[r²SCAN] 2H-AlCuO2, -3.6% biaxial strain in the (11-20) plane: min. optical phonon freq. at Γ (imag. as negative) = 47.97 cm-1, mean clamped-ion dielectric constant = 5.310, long-wavelength refractive index n_∞ averaged over polarisation directions = 2.304; vs experimental value: unstrained AlCuO2 (R-3m): electronic permittivity 3.6 (single crystal, along c, refractive index from interference fringes)
[rVV10] K4SSe in C2/m: min. optical phonon freq. at Γ (imag. as negative) = 59.43 cm-1
[r²SCAN] zinc hafnium fluoride (ZnHfF6) in R-3 (remark: doubtful: two programs disagree under PBEsol): min. optical phonon freq. at Γ (imag. as negative) = 89.87 cm-1
[HSE06] L12 Rh3Ti: min. optical phonon freq. at Γ (imag. as negative) = 171.8 cm-1
[PBEsol] lanthanum tantalum oxide (LaTaO4) in Cmc21, +1.5% biaxial strain in the (100) plane: min. optical phonon freq. at Γ (imag. as negative) = 64.67 cm-1
[PET-OMat-S (machine-learned potential)] Ti-Mo-Al compound TiMo2Al9 in Fmmm: min. optical phonon freq. at Γ (imag. as negative) = 70.20 cm-1
[WC] Cs2SrH4 in I4/mmm: min. optical phonon freq. at Γ (imag. as negative) = 43.32 cm-1
[PBEsol] cesium lead fluoride (Cs2PbF6) in P-3m1: min. optical phonon freq. at Γ (imag. as negative) = 51.30 cm-1, mean clamped-ion dielectric constant = 2.480, long-wavelength refractive index n_∞ averaged over polarisation directions = 1.575, extraordinary minus ordinary refractive index = -0.028
[PET-OMat-S (machine-learned potential)] Ta-Ru-Co compound TaRuCo in P63/mmc, at 9 GPa: min. optical phonon freq. at Γ (imag. as negative) = 91.72 cm-1
[r²SCAN] hafnium tin oxide (Hf3SnO8) in C2/m: min. optical phonon freq. at Γ (imag. as negative) = 82.64 cm-1
[PBEsol] SeSr3Te2 in P-3m1: min. optical phonon freq. at Γ (imag. as negative) = 66.70 cm-1, mean clamped-ion dielectric constant = 6.002, average κ_L at 300 K = 5.517 W m⁻¹ K⁻¹, lattice thermal conductivity perpendicular to the c axis at 300 K = 5.234 W m⁻¹ K⁻¹, κ_L along the c axis at 300 K = 6.084 W m⁻¹ K⁻¹, directionally averaged lattice thermal conductivity at 300 K without isotope scattering = 5.660 W m⁻¹ K⁻¹
[BEEF-vdW] magnesium mercury zinc telluride (Mg2HgZnTe4) in P-4m2: min. optical phonon freq. at Γ (imag. as negative) = 24.30 cm-1
[HSE06] BrCl5Li2Sr2 in P1, on the lattice of Li2Ca2BrCl5: min. optical phonon freq. at Γ (imag. as negative) = 65.30 cm-1
[r²SCAN] C11b Cr2Al in I4/mmm, -0.8% biaxial strain in the (110) plane: min. optical phonon freq. at Γ (imag. as negative) = 235.8 cm-1
[r²SCAN] CaCo2GaSi in I4mm, on the lattice of CaCo2SiSb: min. optical phonon freq. at Γ (imag. as negative) = 149.9 cm-1
[SevenNet-l3i5+D3(BJ) (machine-learned potential)] Ge2SSe3 in Cm, -1.2% biaxial strain in the (001) plane (remark: doubtful: it relaxed to a cell whose proportions differ from the given one's by over 8%): min. optical phonon freq. at Γ (imag. as negative) = 58.30 cm-1